First-principles data

hexagonal NbMn<sub>2</sub>AlC<sub>2</sub> (#194) was studied in r²SCAN, where its bulk modulus B<sub>0</sub> equals 183 GPa. rhombohedral NbCr<sub>4</sub>C<sub>2</sub>N (#166) was studied in r²SCAN, where its bulk modulus B<sub>0</sub> equals 165 GPa. Experiment gives FePO4 (P3121) a volume of 13.62 Å³/atom (173 K, diffraction). Within r2SCAN+U, α-quartz-type FePO<sub>4</sub> is found to have a V/N of 14 Å^3/atom. Within r²SCAN, orthorhombic Sr<sub>2</sub>Y<sub>2</sub>O<sub>5</sub> (#62) is found to have a net spin moment of 0.0 μ_B/atom. Within r2SCAN+rVV10, triclinic In<sub>2</sub>RuMoSe<sub>6</sub> (#2) is found to have a V/N of 24 Å^3/atom. Within G0W0@r2SCAN, before the exciton, tetragonal CaBe(CO<sub>3</sub>)<sub>2</sub> (#113) is found to have a calculated G0W0 band gap without excitonic effects of 8.94 eV. cubic Co<sub>6</sub>RhPt (#225) was studied in r²SCAN, where its largest atomic magnetic moment equals 2.13 Bohr magnetons, its spontaneous magnetization equals 1.61 T, its spin polarization ratio at the Fermi energy (absolute value) equals 61 % and its energy gain of the FM state over the most stable alternative spin configuration equals 156 meV per magnetic atom. quartz-type BPO<sub>4</sub> (#152) was studied in G0W0@r2SCAN, before the exciton, where its calculated G0W0 band gap without excitonic effects equals 11.23 eV. orthorhombic Cu<sub>3</sub>NiO<sub>4</sub> (#51) was studied in r2SCAN+U, where its net spin moment equals 0.0 μ_B/atom. Within r²SCAN, orthorhombic CaNb<sub>3</sub>O<sub>6</sub> (#71) is found to have an energy lowering from the trial's own spin structure to the most stable one found, whether collinear or non-collinear of 0.0 meV per magnetic atom, an energy gain of noncollinear order at fixed geometry of 0.0 meV per magnetic atom, an energy gain of noncollinear order over the lowest collinear state of 0.0 meV per magnetic atom, an energy lowering from the most stable planar or collinear to a non-coplanar spin structure of 0.0 meV per magnetic atom, an energy gain of the most stable spin configuration, collinear or otherwise, over ferromagnetic alignment of 9 meV per magnetic atom and a magnetisation μ₀M with spins free to rotate of 0.00 T. Within r²SCAN, LiTaWN4 (P-1) is found to have a ΔE<sub>f</sub> of -0.8 eV per atom. Within r2SCAN+U, triclinic TlNiInI<sub>6</sub> (#2) is found to have a largest atomic magnetic moment of 1.52 Bohr magnetons, a spontaneous magnetization of 0.00 T and an energy gain of the FM state over the most stable alternative spin configuration of -1 meV per magnetic atom.